Computed values

[HLE17] strontium iron niobate [#225]: net magnetic moment = 0.5 μB/atom
[vdW-DF2] NbS4Se2Sn2 [#156], lattice parameters set to NbMo2S4Se2 values: density of states within about 0.2 eV of the Fermi level = 0.464 states/eV per atom
[PBEsol] N6ScTi5 [#12]: volume = 10 Å³/atom
[TM] ReTe4W [#59] (remark: doubtful: it includes the strain energy of another functional's geometry): formation energy = 0.0 eV/atom
[GW (G0W0@HSE06)] AsSe2 [#12]: computed smallest direct gap = 1.690 eV
[MACE-MPA-0 (machine-learned potential)] CoGe4Pt2 [#12]: volume = 17 Å³/atom
[PBEsol] CdCl6CsIn [#149]: shear modulus (Hill average) = 6.15 GPa, Young's modulus (Hill average) = 16.43 GPa, elastic constant C11 = 31.28 GPa, elastic constant C12 = 16.35 GPa, elastic constant C13 = 11.51 GPa
[HSE06] As2AuCdLa [#156]: elastic constant C44 = 3.49 GPa, Poisson's ratio (Hill average) = 0.335
[PET-OMat-S (machine-learned potential)] Rb2Ag2HfTe4 [C2/m], +1% biaxial strain in the (001) plane: energy relative to the unstrained cell = 1.111 meV/atom, mean in-plane stress, positive in tension = 0.546 GPa
[rev-vdW-DF2] Co5Si3U [#123]: net magnetic moment = 0.5 μB/atom
[rigid-ion Morse (force field)] strontium titanate [#38] (remark: doubtful): volume = 12 Å³/atom; vs expt.: SrTiO3 (Pm-3m): volume 11.85 Å³/atom (diffraction)
[TPSS] O9Sc2Sr3Zr [#164]: computed band gap = 0.0 eV
[PBEsol] LiNa3S4 [#38]: formation energy = -0.8 eV/atom
[PET-OMAD-S (machine-learned potential)] Sb4Sc5Se [#87] (remark: without LO-TO splitting): highest zone-center phonon frequency = 233 cm-1
[PBEsol] hexagonal germanium dioxide: volume = 14 Å³/atom; vs expt.: volume 13.54 Å³/atom (298 K, diffraction)
[r²SCAN] F6MnNa2 [#162]: net magnetic moment = 0.3 μB/atom
[DD-r²SCANH] BeSe5Zn4 [#82], lattice parameters set to BeCd4Se5 values: computed band gap = 2.2 eV
[r²SCAN] CrWZr10 [#2], +1.6% equibiaxial strain in (001), other strain components zero: density of states within about 0.4 eV of the Fermi level = 1.299 states/eV per atom, energy relative to the unstrained cell = 7.985 meV/atom, mean in-plane stress, positive in tension = 3.472 GPa
[r²SCAN] KNbO3 [P4mm], -2% biaxial strain in the (110) plane: mean electron effective mass = 0.42 m_e
[PBEsol] Be3CdHg3S7 [#160], uniaxially strained by +1% along [0001]: volume = 20 Å³/atom
[PBEsol] Co2F6Mg [#162]: computed band gap = 0.0 eV
[optPBE-vdW] MnCo5Tl6 [Cmmm]: net magnetic moment = 0.6 μB/atom
[MACE-MPA-0+D3(BJ) (machine-learned potential)] CdBr2, sheet, +1% uniaxial strain in its plane, at right angles to a shortest lattice vector: lowest optical phonon at the zone centre (negative if imaginary) = 63.04 cm⁻¹
[PET-OMat-S (machine-learned potential)] O6SeSrZr [#149]: elastic constant C44 = 35.75 GPa, Poisson's ratio (Hill average) = 0.291, longitudinal speed of sound in a polycrystal = 5.720 km/s, transverse speed of sound in a polycrystal = 3.107 km/s, elastic Debye temperature = 424.0 K